First-principles data

rev-vdW-DF2 predicts that an isolated sheet of HfPtS2Te2 (Pm) (1 layer) (remark: doubtful) has a work function φ of 3.92 eV.
LDA gives the neutral Nb vacancy (V_Nb) in a sheet of NbWS3Se (36-atom cell) (remark: doubtful) a work function φ of 5.99 eV.
r²SCAN+rVV10 predicts that the L12 CoPd3(111) surface (4.5 Å film) has a work function φ of 5.07 eV.
PBE gives the AgCoAl(110) surface (I4mm) (8.2 Å film) a work function φ of 4.43 eV.
revPBE gives the TaSi2(001) surface (I4/mmm) (8.2 Å film) a work function φ of 4.20 eV. Experimentally, TaSi2 (P6222) has a work function of 4.71 eV (298 K).
PBE predicts that the (11-20) surface of Pb2SSe (R-3m) (6.4 Å film) (remark: doubtful: the cell's symmetry or starting geometry may have kept it from a lower structure) has a work function φ of 4.31 eV.
PBE gives the TiNbRu2(110) surface (P4/mmm) (8.6 Å film) a work function φ of 4.11 eV.
PBEsol predicts that the Al(111) surface (Fm-3m) (9.3 Å film) has a work function φ of 4.09 eV. As measured, it has a work function of 4.25 eV (fcc, (111) face).
PBE+D3(BJ) gives an isolated sheet of CuSnO2 (P4mm) (1 layer) a work function φ of 5.09 eV.
PBE predicts that a (100) surface slab of PdNi5 (about 8 Å thick ({110} on the underlying cubic axes), with Co for the outermost Ni) has a work function φ of 3.92 eV.
PBEsol+D3(BJ) gives an As dopant on a S site (As_S) in a sheet of GaSBr (12.5% As) a work function φ of 5.91 eV.
r²SCAN+D3(BJ) predicts that an isolated sheet of TiSTe (P3m1) (2 layers) has a work function φ of 5.16 eV.